First-principles data

MgCu5 in P6/mmm by HISS+SOC → electronic DOS in a window of about ±0.2 eV centered on the Fermi energy 0.246 states/eV per atom
Zr2CuAs4 in P-4m2, (001) biaxial strain, ε = +1.5% by HSE06 → calculated E_gap 0.00 eV
Cs2TaNbO6 in R3m by PBEsol (remark: without LO-TO splitting) → highest phonon wavenumber at q = 0 (without LO–TO splitting) 824 cm^-1
Zn2ZrO4 in Imma by PBEsol → calculated Eg^dir 2.526 eV
Cd4Mg2Se5Te in P3m1, under 0.5 GPa pressure by r²SCAN0 → calculated E_gap 1.99 eV
LuZrCu2Ga2 in P-6m2 by PET-MAD-S 1.6 (machine-learned potential) → shear modulus (VRH average) 54.96 GPa, modulus of elasticity (Hill average) 139.1 GPa, elastic modulus C11 175.9 GPa, elastic modulus C12 78.25 GPa, elastic modulus C13 59.60 GPa, elastic modulus C33 148.8 GPa
ZnMoO4 in I41/a, at 8 GPa by r²SCAN (remark: without LO-TO splitting) → highest phonon wavenumber at q = 0 (without LO–TO splitting) 877 cm^-1; vs measured: ZnMoO4 (P2/c) at ambient pressure: highest zone-centre phonon 878 cm⁻¹ (powder, FT-Raman)
BaLa2ZnSe5 in I4/mcm by PBEsol (remark: doubtful) → one-third of the trace of the high-frequency dielectric tensor 8.473, long-wavelength refractive index n∞ averaged over polarisation directions 2.911
Rb2Li2SeTe in P4mm by PET-OMAD-S (machine-learned potential) → elastic modulus C44 10.32 GPa, VRH Poisson's ratio 0.240, polycrystalline longitudinal sound velocity 3.138 km s⁻¹, polycrystalline transverse sound velocity 1.836 km s⁻¹, elastic-constant Debye temperature TD 198.3 K
Ga4AlSb3As2 in Imm2 by SevenNet-0 (machine-learned potential) (remark: without LO-TO splitting) → highest phonon wavenumber at q = 0 (without LO–TO splitting) 294 cm^-1
2H-silver aluminate by HSE06 → calculated Eg^dir 4.146 eV
V5Pt in P-1 by PBEsol → electronic DOS in a window of about ±0.4 eV centered on the Fermi energy 0.862 states/eV per atom